First-principles data

B2 HoRh by r²SCAN+D3 -> unit cell dimension a 3.362 angstrom [expt.: a = 3.387 Å (CsCl type)]
alpha-ferric oxide [No. 167] by r²SCANh -> unit cell dimension a 5.014 angstrom, unit cell dimension c 13.732 angstrom [expt.: a = 5.039, c = 13.76 Å (hematite)]
α-TiPt by HSEsol -> unit cell dimension a 4.553 angstrom, b lattice parameter 2.736 angstrom, unit cell dimension c 4.820 angstrom [expt.: a = 4.59 Å (powder, X-ray diffraction, on the paper's own axes)]
trigonal SrBi<sub>2</sub>O<sub>6</sub> [No. 162] by B3LYP -> calculated energy gap 2.9 eV [expt.: optical gap 2.0 eV (diffuse reflectance)]
zabuyelite (Li2CO3) [C2/c] by r²SCAN+D3 -> volume per atom 9 A^3/atom [expt.: volume 9.73 Å³/atom (diffraction)]
CeRu₄P₁₂ [Im3̄], single point on the r2SCAN geometry by HISS -> calculated energy gap 0.2 eV [expt.: optical gap 0.2 eV (filled skutterudite, optical)]
cubic strontium fluoride [No. 225] by DFT (PBE) -> bulk modulus B 65 GPa [expt.: bulk modulus 69 GPa]
cubic CeSn<sub>3</sub> [No. 221] by vdW-DF-cx -> local spin moment on Ce 0.48 μB
1T-zirconium disulfide by r²SCAN0 -> calculated direct gap E<sub>g</sub>^dir 3.51 eV
orthorhombic Ag<sub>2</sub>PdO<sub>2</sub> [No. 71] by r²SCANh -> volume per atom 14 A^3/atom [expt.: volume 13.56 Å³/atom (diffraction)]
WOCl4 [I4] by B3LYP (remark: it relaxed far from the starting structure) -> E<sub>f</sub> -1.3 eV/atom [expt.: formation enthalpy -671.1 kJ/mol (298.15 K)]
orthorhombic Cs<sub>2</sub>CdSn<sub>3</sub>Se<sub>8</sub> [No. 19] by rev-vdW-DF2 -> unit cell dimension a 7.980 angstrom, b lattice parameter 12.633 angstrom, unit cell dimension c 18.593 angstrom [expt.: a = 7.934, b = 12.734, c = 18.539 Å (293 K, diffraction, on the paper's own axes)]